Task: estimate the PET-OMat-S (machine-learned potential) result for bcc strontium.
Answer: incompressibility 11 GPa
In experiments on Sr (Fm-3m), the bulk modulus is 12 GPa.

Q: What does PET-OMat-S (machine-learned potential) give for intermetallic Pt3Ni4Cu in I4/mmm, no. 139?
A: The incompressibility is 201 GPa.